* Nb₂Mn₃Ge (P6₃/mmc, #194): r2SCAN meta-GGA volume per atom 14.7 Å^3/atom
* Y₂Pt₄GeSi₃ (P-4m2, #115): r2SCAN meta-GGA volume per atom 17.5 Å^3/atom
* Ti₂Ni₂Ir₂ZnAl (P-4m2, #115): r2SCAN meta-GGA volume per atom 13.4 Å^3/atom
* Ag2Zn (P-62m): r2SCAN meta-GGA volume per atom 16.1 Å^3/atom
* CaMnNiGe2 (I-4m2): r2SCAN meta-GGA volume per atom 17.3 Å^3/atom
* CuAlSnSe₄ (Imma, #74): r2SCAN meta-GGA volume per atom 22.3 Å^3/atom
* Gd₂Fe₁₇C₃ (R-3m, #166): r2SCAN meta-GGA volume per atom 12.6 Å^3/atom
* V₂As (Cmce, #64): r2SCAN meta-GGA volume per atom 14.6 Å^3/atom
* NiPt₂Cu (R-3m, #166): r2SCAN meta-GGA volume per atom 13.5 Å^3/atom
* C₂₂H₁₀F₈ (P2₁/c, #14): r2SCAN+rVV10 volume per atom 9.9 Å^3/atom
* RbNa2SbCl6 (R3): r2SCAN+rVV10 volume per atom 28.2 Å^3/atom
* FePd₂Au (P4/mmm, #123): r2SCAN meta-GGA volume per atom 15.1 Å^3/atom
* HfCoSn (F-43m, #216): r2SCAN meta-GGA volume per atom 19.0 Å^3/atom
* Ca₂PaRh₂ (C2/c, #15): r2SCAN meta-GGA volume per atom 25.1 Å^3/atom
* FrBiCl₁₄ (P1, #1): r2SCAN+rVV10 volume per atom 33.9 Å^3/atom
* Ti₅Ta (P-62m, #189): r2SCAN meta-GGA volume per atom 17.5 Å^3/atom
* Y6Ag5Ge (Cmmm): r2SCAN meta-GGA volume per atom 23.6 Å^3/atom
* C₁₀H₁₈OS₄ (P2₁, #4): r2SCAN+rVV10 volume per atom 9.8 Å^3/atom
* CsSrAsCl₆ (P312, #149): r2SCAN+rVV10 volume per atom 35.5 Å^3/atom
* NbMnB₄ (P6/mmm, #191): r2SCAN meta-GGA volume per atom 8.6 Å^3/atom
* orthorhombic barium chloride (Pnma, #62): r2SCAN+rVV10 volume per atom 28.9 Å^3/atom [observed: volume = 29.24 Å³/atom (diffraction)]
* Hf₂MnSi₂ (P4/mbm, #127): r2SCAN meta-GGA volume per atom 16.3 Å^3/atom
* Sc₃Zn₇Ga₄ (C2/m, #12): r2SCAN meta-GGA volume per atom 16.2 Å^3/atom
* ZnGa (P4/mmm, #123): r2SCAN meta-GGA volume per atom 15.9 Å^3/atom